{"formula": "hafnium", "sg": "Cm", "xc": "r2SCAN", "cell volume per atom [Å³/atom]": 22.4, "expt.": "Hf (P63/mmc): volume 22.38 Å³/atom (diffraction)"}